Simulation summary

HSE06@PBE gives orthorhombic ordered In$_{0.4}$Ga$_{0.2}$Al$_{0.4}$Sb (Imm2, no. 44) a calculated E$_{g}$ (direct) of 1.004 eV.
PBE0@PBE gives monoclinic ZnSnO$_{3}$ (C2/m, no. 12) a calculated E$_{g}$ (direct) of 3.091 eV. In experiments on ZnSnO3 (R-3), the band gap is 3.7 eV (powder, optical absorption).
LDA (VWN) predicts that monoclinic ordered W$_{0.5}$Mo$_{0.5}$S$_{2}$ (Pm, no. 6) has a calculated E$_{g}$ (direct) of 1.558 eV. Experimentally, W0.5Mo0.5S2 (alloy, 2H, P63/mmc) has a smallest direct gap of 1.94 eV (80 K, reflectance spectroscopy).
DFT (PBE) gives Au2GaAlO4 (P-3m1) a calculated E$_{g}$ (direct) of 1.805 eV.
PBE+D3(BJ) gives rhombohedral ordered Ga$_{0.5}$Al$_{1.5}$O$_{3}$ (R$\bar{3}$, no. 148) (+2% biaxial (0001) strain at constant perpendicular cell length) a calculated E$_{g}$ (direct) of 4.040 eV. In the lab, Ga0.5Al1.5O3 (alloy, R-3c) shows a band gap of 7.88 eV (film, XPS energy-loss onset).
PBE0 predicts that tetragonal ordered Ge$_{2.5}$Si$_{0.5}$N$_{4}$ (I$\bar{4}$, no. 82) has a calculated E$_{g}$ (direct) of 4.174 eV.
r²SCAN+D3(BJ) predicts that orthorhombic ordered Cd$_{0.75}$Zn$_{0.25}$S$_{0.5}$Se$_{0.5}$ (Cmm2, no. 35) has a calculated E$_{g}$ (direct) of 1.390 eV.
TPSS gives cubic SnTiO$_{3}$ (Pm$\bar{3}$m, no. 221) a calculated E$_{g}$ (direct) of 1.095 eV.
rev-vdW-DF2 predicts that orthorhombic Ba$_{2}$SnTiO$_{6}$ (Amm2, no. 38) (+1.5% strain applied along the [001] axis) has a calculated E$_{g}$ (direct) of 2.567 eV.
PBE0 predicts that tetragonal ordered Sn$_{0.5}$Ge$_{0.25}$Si$_{0.25}$ (P$\bar{4}$m2, no. 115) (+0.5% strain applied along the [110] axis) has a calculated E$_{g}$ (direct) of 1.210 eV.
GW (G0W0@PBE) predicts that cubic SrTiO$_{3}$ (Pm$\bar{3}$m, no. 221) (+1.6% (001) biaxial strain) has a calculated E$_{g}$ (direct) of 3.443 eV. In experiments on unstrained SrTiO3 (cubic perovskite, Pm-3m), the smallest direct gap is 3.77 eV (single crystal, 300 K, spectroscopic ellipsometry).
DFT (r2SCAN) gives tetragonal LuBiAl$_{2}$O$_{6}$ (P4/mmm, no. 123) a calculated E$_{g}$ (direct) of 3.667 eV.
HSE06@PBE predicts that orthorhombic B$_{2}$NP (Cmm2, no. 35) has a calculated E$_{g}$ (direct) of 1.812 eV.
HSE03 gives GeSi3 (R3m) (+2% biaxial strain in the (0001) plane, other dimensions held) a calculated E$_{g}$ (direct) of 1.221 eV.
DFT (PBE) gives beta-SnTe (remark: doubtful: the gap is so narrow that the bands may be crossed or inverted) a calculated E$_{g}$ (direct) of 0.126 eV. In experiments on it, the band gap is 0.2 eV.
PBE0@PBE predicts that rock salt CdS (Fm$\bar{3}$m, no. 225) has a calculated E$_{g}$ (direct) of 3.589 eV. In the lab, CdS (wurtzite, P63mc) shows a band gap of 2.5 eV (bulk).